Simulation summary

## α-NiS, +2% strain along the [1-100] axis, no transverse cell relaxation
LDA results
remark: without LO-TO splitting
maximum zone-center phonon frequency (no LO-TO splitting): 300 cm⁻¹
measured: unstrained NiS (R3m): highest zone-centre phonon 370 cm⁻¹ (Raman)

## ZrGeSi<sub>2</sub>O<sub>8</sub> (space group C2/m)
PBEsol results
remark: without LO-TO splitting
maximum zone-center phonon frequency (no LO-TO splitting): 849 cm⁻¹

## KScHf2O6 (space group I-42m)
MACE-MPA-0 (machine-learned potential) results
remark: without LO-TO splitting
maximum zone-center phonon frequency (no LO-TO splitting): 780 cm⁻¹

## YAl<sub>2</sub>N<sub>3</sub> (space group Immm), using the YSc<sub>2</sub>N<sub>3</sub> cell parameters
rev-vdW-DF2 results
remark: without LO-TO splitting
maximum zone-center phonon frequency (no LO-TO splitting): 527 cm⁻¹

## MnZnTe<sub>2</sub> (space group R-3m)
MACE-MPA-0 (machine-learned potential) results
remark: without LO-TO splitting
maximum zone-center phonon frequency (no LO-TO splitting): 168 cm⁻¹

## CuPt-ordered InGaAs<sub>2</sub> (space group R3m), under biaxial strain of +1.5% in the (0001) plane
PET-OMat-S (machine-learned potential) results
remark: without LO-TO splitting
maximum zone-center phonon frequency (no LO-TO splitting): 229 cm⁻¹

## Fe<sub>2</sub>CoPt<sub>3</sub>Ni<sub>2</sub> (space group Pmm2)
EAM (force field) results
remark: without LO-TO splitting
maximum zone-center phonon frequency (no LO-TO splitting): 261 cm⁻¹

## ScLuO3 (space group P3m1), +2.4% biaxial strain in the (0001) plane
PBEsol results
remark: without LO-TO splitting
maximum zone-center phonon frequency (no LO-TO splitting): 547 cm⁻¹

## MgZn<sub>3</sub>O<sub>4</sub> (space group P3m1)
PBEsol results
remark: without LO-TO splitting
maximum zone-center phonon frequency (no LO-TO splitting): 583 cm⁻¹

## Zn<sub>4</sub>SSe<sub>2</sub>Te (space group Pm)
PET-OMat-S+D3(BJ) (machine-learned potential) results
remark: without LO-TO splitting
maximum zone-center phonon frequency (no LO-TO splitting): 301 cm⁻¹

## PbSb2O6-type CaSb<sub>2</sub>O<sub>6</sub> (space group P-31m)
PBEsol results
remark: without LO-TO splitting
maximum zone-center phonon frequency (no LO-TO splitting): 648 cm⁻¹

## antifluorite Li<sub>2</sub>Se, under biaxial strain of +0.5% in the (110) plane
PBE results
remark: without LO-TO splitting
maximum zone-center phonon frequency (no LO-TO splitting): 336 cm⁻¹

## wurtzite AlN (space group P6<sub>3</sub>mc), under biaxial strain of +1.6% in the (11-20) plane
MEAM (force field) results
remark: without LO-TO splitting
maximum zone-center phonon frequency (no LO-TO splitting): 789 cm⁻¹
measured: AlN (F-43m): highest zone-centre phonon 646 cm⁻¹ (film, infrared spectroscopic ellipsometry)

## cubic BaF<sub>2</sub>
PBE results
remark: without LO-TO splitting
maximum zone-center phonon frequency (no LO-TO splitting): 231 cm⁻¹
measured: highest zone-centre phonon 240.9 cm⁻¹ (fluorite, single crystal, 300 K, Raman spectroscopy)

## ScTaO<sub>4</sub> (space group Cmmm)
PBE results
remark: without LO-TO splitting
maximum zone-center phonon frequency (no LO-TO splitting): 792 cm⁻¹

## Hf4MoTa5Si6 (space group P3)
PET-OMAD-S (machine-learned potential) results
remark: without LO-TO splitting
maximum zone-center phonon frequency (no LO-TO splitting): 409 cm⁻¹

## Na2NiO2 (space group Immm), +2% uniaxial strain along [100]
LDA results
remark: without LO-TO splitting
maximum zone-center phonon frequency (no LO-TO splitting): 610 cm⁻¹

## wurtzite CdO, under biaxial strain of +2% in the (0001) plane
PBEsol results
remark: without LO-TO splitting
maximum zone-center phonon frequency (no LO-TO splitting): 398 cm⁻¹
measured: unstrained CdO (rocksalt, Fm-3m): highest zone-centre phonon 262 cm⁻¹ (infrared measurements)

## SnO<sub>2</sub> (space group I4<sub>1</sub>/amd), using the TiO<sub>2</sub> cell parameters
PBE results
remark: without LO-TO splitting
maximum zone-center phonon frequency (no LO-TO splitting): 957 cm⁻¹
measured: unstrained SnO2 (rutile, P42/mnm): highest zone-centre phonon 776 cm⁻¹ (single crystal, B2g, Raman)

## Be<sub>2</sub>BiI (space group P3m1)
LDA results
remark: doubtful; without LO-TO splitting
maximum zone-center phonon frequency (no LO-TO splitting): 608 cm⁻¹

## GaN, atomically thin sheet
PBE results
remark: without LO-TO splitting
maximum zone-center phonon frequency (no LO-TO splitting): 702 cm⁻¹

## trigonal Ga4TeSeS2 (space group P3m1)
PBE+D3(BJ) results
remark: without LO-TO splitting
maximum zone-center phonon frequency (no LO-TO splitting): 320 cm⁻¹

## ScAg (space group Pm-3m), using the LaAg cell parameters
r2SCAN+rVV10 results
remark: without LO-TO splitting
maximum zone-center phonon frequency (no LO-TO splitting): 59 cm⁻¹

## K<sub>2</sub>ClBr (space group R-3m)
vdW-DF2 results
remark: without LO-TO splitting
maximum zone-center phonon frequency (no LO-TO splitting): 151 cm⁻¹